DFT results

We ran mBEEF on cubic Cs$_{2}$SrCdBr$_{6}$ [Fm$\bar{3}$m] (remark: doubtful) and found that its hole effective mass (harmonic mean over directions) is 1.688 m_0.
We ran DFT-PBEsol on trigonal ordered Hg$_{0.25}$Mg$_{0.75}$Se$_{0.75}$Te$_{0.25}$ [P3m1] (+2.4% biaxial (11$\bar{2}$0) strain at constant perpendicular cell length) and found that its frequency of the lowest Γ-point optical mode (negative values denote imaginary frequencies) is 25.14 cm⁻¹.
We ran DFT-PBEsol on rhombohedral NaLaHf$_{2}$O$_{6}$ [R3] (remark: doubtful; without LO-TO splitting) and found that its maximum zone-center phonon frequency (no LO-TO splitting) is 799 cm⁻¹.
We ran rVV10 on trigonal PbZn$_{2}$SeTe$_{2}$ [P3m1] and found that its electronic density of states near the Fermi level (within about 0.2 eV) is 0.214 states/eV per atom.
When orthorhombic TaW$_{3}$ [Immm] (biaxial ε$_{∥}$ = +2%, (001) plane) is calculated with PET-OMAD-S (machine-learned potential) (remark: without LO-TO splitting), the maximum zone-center phonon frequency (no LO-TO splitting) is 205 cm⁻¹.
When VNb2Mo5 [I4/mmm] is calculated with DFT-r2SCAN, the ρ(300 K) is 5 μΩ·cm.
We ran PBEsol+SOC on famatinite-type Cu$_{3}$AsSe$_{4}$ and found that its electronic density of states near the Fermi level (within about 0.2 eV) is 0.305 states/eV per atom.
We ran optPBE-vdW on orthorhombic MgIr$_{3}$ [Imm2] and found that its cell volume per atom is 15 Å3/atom.
When Ca4N2ClI [P-6m2] (-2% uniaxial strain along [11-20]) is calculated with evGW@r2SCAN, the computed energy band gap is 4.1 eV.
When SrPt2Ga3 [P6/mmm] is calculated with DFT-HSE06, the bulk elastic modulus is 104 GPa.
We ran DFT-HSE06 on rhombohedral ordered TaAs$_{0.5}$P$_{0.5}$ [R3m] (remark: doubtful: it includes the strain energy of another functional's geometry) and found that its formation enthalpy is -0.6 eV/atom.
We ran PET-MAD-S 1.6 (machine-learned potential) on monoclinic Ag$_{2}$CdGeSeTe$_{3}$ [Cm] and found that its formation enthalpy is -0.3 eV/atom.
When tetragonal YSeF [P4/nmm] is calculated with DFT-r2SCAN, the cell volume per atom is 18 Å3/atom. Experiment gives YSeF (Pnma) a volume of 21.28 Å³/atom (diffraction).
We ran PET-MAD-S 1.6 (machine-learned potential) on tetragonal Zr$_{6}$WPt [I4/mmm] (-2.4% axial strain in the [110] direction) (remark: without LO-TO splitting) and found that its maximum zone-center phonon frequency (no LO-TO splitting) is 202 cm⁻¹.
We ran DFT-PBEsol on AgScSiSe4 [I-4] and found that its C13 is 25.41 GPa, its C33 is 36.80 GPa, its C44 is 8.51 GPa, its ν$_{H}$ is 0.371, its longitudinal wave velocity of the polycrystalline aggregate is 3.087 km s⁻¹ and its transverse wave speed c$_{T}$ in a polycrystalline solid is 1.397 km s⁻¹.
When tetragonal RhAg$_{3}$Zn$_{4}$ [P4/mmm] is calculated with HISS+SOC, the computed energy band gap is 0.0 eV.
We ran optB86b-vdW on tetragonal ordered MgHf$_{1.5}$Zr$_{0.5}$In$_{3}$ [I4mm] and found that its electronic density of states near the Fermi level (within about 0.4 eV) is 0.556 states/eV per atom.
We ran r2SCAN+rVV10 on orthorhombic Pb$_{3}$S$_{2}$Se [Cmcm] and found that its formation enthalpy is -0.7 eV/atom.
We ran GFN1-xTB (tight binding) on Ga4As3Sb [R3m] (remark: without LO-TO splitting) and found that its maximum zone-center phonon frequency (no LO-TO splitting) is 240 cm⁻¹.
When orthorhombic Mg$_{2}$PdGa$_{3}$ [Pmm2] is calculated with r2SCAN+rVV10, the formation enthalpy is -0.3 eV/atom.
When tetragonal AlSb [P4$_{2}$/mnm] (-1.5% axial strain in the [110] direction) is calculated with DFT-r2SCAN, the cell volume per atom is 31 Å3/atom. When unstrained AlSb (F-43m) is measured, the volume is 28.86 Å³/atom (diffraction).
We ran TM on Sc2S [P4/nmm] and found that its electronic density of states near the Fermi level (within about 0.2 eV) is 0.755 states/eV per atom.
When orthorhombic KTlSeS [Ima2] is calculated with DFT-PBEsol, the hole effective mass (harmonic mean over directions) is 0.918 m_0, the Voigt–Reuss–Hill shear modulus is 12.37 GPa, the VRH Young's modulus is 31.37 GPa, the max. Γ phonon freq. (computed cell) is 268.3 cm⁻¹, the mixing enthalpy with respect to I4/mcm KTlSe$_{2}$ and I4/mcm KTlS$_{2}$ is 5.222 meV/atom and the ν$_{H}$ is 0.268.
When orthorhombic Ga$_{2}$NSb [Pmc2$_{1}$] (pressure: 8 GPa) is calculated with DFT-HSE06, the electronic density of states near the Fermi level (within about 0.2 eV) is 0.122 states/eV per atom.
We ran PET-OMat-S (machine-learned potential) on Ga6AlSb7 [I-4m2] and found that its cell volume per atom is 30 Å3/atom.
We ran DFT-r2SCAN on TiV2Ru [F-43m] (at 6 GPa) (remark: without LO-TO splitting) and found that its maximum zone-center phonon frequency (no LO-TO splitting) is 297 cm⁻¹.
When tetragonal Hf$_{2}$ZrVN$_{4}$ [P4mm] is calculated with HISS (remark: not the ground state; doubtful), the cell volume per atom is 11 Å3/atom.
We ran r2SCAN+D3(BJ)-ATM on cubic YZrLi$_{2}$ [Fm$\bar{3}$m] (using the YZrZn$_{2}$ cell parameters) and found that its electronic density of states near the Fermi level (within about 0.2 eV) is 1.180 states/eV per atom.
We ran DFT-PBEsol on tetragonal Mg$_{2}$TiAl [P4/mmm] (remark: without LO-TO splitting) and found that its maximum zone-center phonon frequency (no LO-TO splitting) is 326 cm⁻¹.
We ran DFT-PBEsol on tetragonal In$_{4}$BiSb$_{3}$ [I4mm] (remark: doubtful: it relaxed to a cell whose proportions differ from the given one's by over 8%) and found that its cell volume per atom is 28 Å3/atom.
When rhombohedral La$_{2}$AgAu [R3m] is calculated with DFT-r2SCAN, the bulk resistivity × MFP, basal plane is 15.20 10⁻¹⁶ Ω m² and the product of resistivity and electron mean free path along the c direction is 22.28 10⁻¹⁶ Ω m².
When tetragonal TaMo$_{4}$ [I4/m] (biaxial ε$_{∥}$ = +2.4%, (001) plane) is calculated with DFT-r2SCAN, the cell volume per atom is 17 Å3/atom.